First-principles data

We ran PET-OMat-S (machine-learned potential) on In4Ga3P3As4 in R3m (at 4.5 GPa) and found that its average volume per atom is 24.1 Å³ per atom.

When WMn2Al in P4/mmm is calculated with rMS-RPBEl, the average volume per atom is 12.8 Å³ per atom.

When ordered TiIn<sub>0.5</sub>Al<sub>0.5</sub> in P4/mmm, tetragonal (ε<sub>biax</sub> = -1.6% in the (100) plane) is calculated with MACE-MPA-0 (machine-learned potential), the average volume per atom is 17.2 Å³ per atom.

We ran MACE-MPA-0 (machine-learned potential) on PuOs2Ge2 in I4/mmm and found that its average volume per atom is 18.3 Å³ per atom.

When C<sub>12</sub>H<sub>8</sub>N<sub>2</sub>S<sub>4</sub> in P-1, triclinic is calculated with HSE06+D3(BJ), the average volume per atom is 11.7 Å³ per atom.

We ran r2SCAN+rVV10 on VPt<sub>2</sub>S<sub>6</sub> in R-3, rhombohedral (NSP calculation) and found that its average volume per atom is 18.6 Å³ per atom.

When CsKMnCl<sub>4</sub>Br<sub>2</sub> in I-4m2, tetragonal is calculated with PET-OMat-S (machine-learned potential), the average volume per atom is 31.4 Å³ per atom.

We ran DFT (r2SCAN) on Cu<sub>3</sub>FeSe<sub>2</sub>S<sub>2</sub> in Cmm2, orthorhombic and found that its average volume per atom is 20.0 Å³ per atom.

We ran hybrid DFT (HSE06) on SrAg<sub>2</sub>GeS<sub>2</sub>Se<sub>2</sub> in P2<sub>1</sub>2<sub>1</sub>2, orthorhombic and found that its average volume per atom is 24.6 Å³ per atom.

When C<sub>2</sub>H<sub>7</sub>N<sub>3</sub>S<sub>2</sub> in P-1, triclinic (at a pressure of 3 GPa) is calculated with rVV10, the average volume per atom is 8.8 Å³ per atom.

We ran r2SCAN+D3(BJ) on C<sub>6</sub>H<sub>13</sub>ClN<sub>2</sub> in Cmc2<sub>1</sub>, orthorhombic and found that its average volume per atom is 8.0 Å³ per atom. Experiment gives it a volume of 8.63 Å³/atom (295 K, diffraction).

We ran MS0 on MgInCl<sub>5</sub> in Immm, orthorhombic and found that its average volume per atom is 27.2 Å³ per atom.

When FeO<sub>4</sub> in I-42m, tetragonal is calculated with PET-OMat-S+D3(BJ) (machine-learned potential), the average volume per atom is 16.6 Å³ per atom.

When Sn3Ge3Si2 in R3m is calculated with DFT (PBEsol), the average volume per atom is 26.2 Å³ per atom.

When C4O2Se4 in P21/c (at 1.5 GPa) is calculated with r2SCAN+D3(BJ), the average volume per atom is 17.3 Å³ per atom.

We ran DFT (r2SCAN) on V3W5 in Im-3m (+2.4% uniaxial strain along [111]) and found that its average volume per atom is 15.0 Å³ per atom.